compound  symmetry  system  functional  formation energy per atom [eV atom⁻¹]  lab value
diboron trioxide  No. 8  -  r²SCAN+rVV10  -2.53  B2O3 (phase not stated): formation enthalpy -1263 kJ/mol (298 K)
LaNiSb  P63/mmc  -  r²SCAN+rVV10  -0.97  -
LuCo<sub>4</sub>B  No. 65  spin polarisation off  r²SCAN  -0.10  -
Fe<sub>4</sub>Co<sub>2</sub>NiIr  No. 99  -  r²SCAN  -0.14  -
Cr3Co3GeAs2  P-62m  -  PBE  -0.16  -
Hf<sub>2</sub>NCl<sub>2</sub>  No. 164  -  r²SCAN+rVV10  -1.88  -
LiCoPd2  Fm-3m  -  r²SCAN  -0.19  -
iron monoboride  No. 63  -  r²SCAN  -0.27  FeB (Pnma): formation enthalpy -70 kJ/mol, or -0.363 eV/atom (approximate value)
NH<sub>4</sub>PCl<sub>4</sub>  No. 2  -  r²SCAN+D4  -0.73  -
Sc<sub>2</sub>PtIn  No. 225  -  r²SCAN  -0.85  -
LaNi<sub>3</sub>  No. 166  -  PBEsol  -0.32  formation enthalpy -84.1 kJ/mol
U<sub>2</sub>ReC<sub>2</sub>  No. 139  spin polarisation off  r²SCAN  -0.17  -
ZrNi<sub>4</sub>Cu  No. 216  -  r²SCAN  -0.34  -
PbBr2  P-62m  -  HSEsol  -0.94  PbBr2 (orthorhombic, Pnma): formation enthalpy -278.7 kJ/mol (298 K)
FeTiS2  P-3m1  -  r²SCAN+rVV10  -1.09  -
rubidium tetrathiotungstate  No. 40  -  r²SCAN+rVV10  -1.11  -
PbHgF<sub>8</sub>  No. 127  -  r²SCAN  -1.54  -
LiSr<sub>3</sub>Fe<sub>2</sub>N<sub>3</sub>  No. 66  -  r²SCAN  -0.59  -
KLiCu<sub>2</sub>Te<sub>2</sub>  No. 164  -  r²SCAN+rVV10  -0.63  -
Ca<sub>5</sub>Mn<sub>4</sub>O<sub>9</sub>  No. 139  -  r²SCAN+U  -2.68  -
triiron silicide  No. 225  -  r²SCAN  -0.20  formation enthalpy -103.2 kJ/mol (298 K, calorimetry by Sommer)
LaYMn<sub>4</sub>  No. 216  -  r²SCAN  -0.01  -
Na3RhF6  Fddd  -  r²SCAN  -2.49  -
S<sub>18</sub>Cl<sub>2</sub>  No. 5  -  r²SCAN+D4  -0.02  -